DFT results

compound, space group, system, theory, remark, electron effective mass [electron masses], experiment
Al3As3N8, No. 6, -, GGA-PBEsol, -, 0.33, -
rock-salt MgS, Fm-3m, -, optB88-vdW, doubtful: the result may have an error that comes from the set-up or the analysis, 0.35, -
Al2PAs, No. 8, -, GGA-PBE, doubtful, 0.33, -
Se (selenium), No. 154, -, GLLB-SC, -, 0.48, -
Sn2GeSi3N8, No. 6, -1% biaxial strain in the (010) plane, GGA-PBE, -, 0.32, -
ReO3-type aluminum fluoride, -, -2% biaxial strain in the (001) plane, r²SCAN, -, 0.58, -
xenotime-type scandium phosphate, -, +1.5% uniaxial strain along [110], GGA-PBEsol, doubtful, 2.31, -
hexagonal zinc sulfide, -, -, GGA-PBEsol, -, 0.17, electron mass 0.28 m_e (experimental value quoted from Madelung's 1992 compilation)
Ge4N4OS, Cm, +2% uniaxial strain along [010], LDA, -, 0.29, -
Al5P3Sb2, No. 160, -, PBE+D3(BJ), doubtful, 0.35, -
LiLaTi2O6, No. 121, at 4.5 GPa, RPBE, doubtful, 0.75, -
In4Ga4SSe7, No. 156, -, LDA, -, 0.10, -
ZrMoO5, No. 31, -, GGA-PBE, -, 1.08, -
InB5N6, No. 189, at 2 GPa, GFN1-xTB (tight binding), -, 0.45, -
Sb4Se3Te3, -, nanosheet, GGA-PBEsol, -, 0.11, -
KLiH2S2, No. 115, at 8 GPa, GGA-PBEsol, -, 0.35, -
GeSi2N4, No. 6, at 4.5 GPa, GFN1-xTB (tight binding), -, 0.91, -
β-NaFeO2-type zinc germanium nitride, -, +1.5% shear strain between [001] and [010], GGA-PBE, -, 0.19, -
In2GaAlO6, No. 187, -, PBE+D3, -, 0.23, -
ScGe2TaO6, No. 225, -, LDA, -, 0.28, -
Rb3Ta2NbO9, No. 164, -, GGA-PBE, -, 0.41, -
W3MoSe8, No. 25, +3% uniaxial strain along [010], GFN1-xTB (tight binding), -, 0.74, -
ScGe2SbS5, -, "sheet, +1.5% biaxial strain in its plane", GGA-PBEsol, -, 2.03, -
SrAg4SnO4, No. 5, -, GGA-PBE, doubtful, 1.25, -
Sr2TiSnO6, No. 225, -, AM05, doubtful, 0.46, -
MoO3 (molybdenum trioxide), -, nanosheet, LDA, -, 0.57, -
Na2H3CO4F, No. 11, -2% biaxial strain in the (010) plane, r²SCAN, -, 0.59, -
2H beta-gallium selenide, -, -, LDA, doubtful, 0.10, "electron mass 0.5 m_e (hexagonal, in the basal plane)"
Ba3ZrSn2O9, No. 123, -, GGA-PBEsol, -, 0.26, -
TlI-type tin monosulfide, -, "+2.4% uniaxial strain along [001], other dimensions held", mBJ, -, 0.24, "unstrained SnS (orthorhombic, Pnma): electron mass 0.45 m_e (density-of-states)"
Pb2GeSiO8, No. 12, on the lattice of Sn2GeSiO8, LDA, -, 0.26, -
SrBaHfSnO6, No. 123, -, r²SCAN, -, 0.39, -